Calculated properties

According to DFT (PBEsol), bismuth zirconium tungsten oxide (Bi2ZrWO8) (space group C2, No. 5) (-1.2% (010) biaxial strain) has a mean atomic volume of 13.1 Å³/atom.

At the DFT (LDA) level, Ga2PAs (space group P-4m2) shows a mean atomic volume of 21.2 Å³/atom.

At the DFT (r2SCAN) level, lanthanum lutetium scandium oxide (La4LuSc3O12) (space group P-1, No. 2) (-1% strain applied along the [001] axis) shows a mean atomic volume of 13.7 Å³/atom.

According to WC, the Sn-Mg compound SnMg (space group Fm-3m, No. 225) has a DOS within ~0.2 eV of E_F of 0.613 states/eV per atom and a mean Fermi speed of 9.727 10⁵ m/s.

According to DFT (PBE), a two-dimensional crystal of WMoS2Te2 (in-plane strain: +1%, biaxial) (remark: doubtful) has a CBM depth below vacuum of 4.94 eV.

At the DFT (PBEsol) level, the Co-Fe compound CoFe (space group Cmm2, No. 35) (+1.5% (010) biaxial strain) shows a unit cell dimension a of 2.825 Å, a length of lattice vector b of 3.913 Å, a unit-cell parameter c of 12.00 Å, a mass per unit volume of 8.618 g/cm³, a mean nearest-neighbor separation of 2.413 Å and a smallest first-neighbour distance of cobalt of 2.413 Å. When unstrained CoFe (phase not stated) is measured, the density is 8031 kg/m³.

At the DFT (PBE) level, L10 FePt (space group P4/mmm) shows a DOS within ~0.2 eV of E_F of 0.672 states/eV per atom, a mean Fermi speed of 5.023 10⁵ m/s, a spin polarization near the Fermi level of -41.09 %, a largest atomic spin magnetic moment of 2.944 μ_B, an isotropically averaged Drude plasma energy of 6.514 eV and an intraband plasma energy for polarisation parallel to the basal plane of 6.759 eV. In the lab, it shows an ordered moment of 2.8 μB (for Fe, by neutron diffraction, on a bulk sample).

At the optB88-vdW level, LuNi2B2C (space group I4/mmm, No. 139) (+2.4% (110) biaxial strain) shows a DOS within ~0.2 eV of E_F of 0.503 states/eV per atom, an E_strain of 14.77 meV/atom and a mean in-plane normal stress in the tension-positive convention of 9.387 GPa.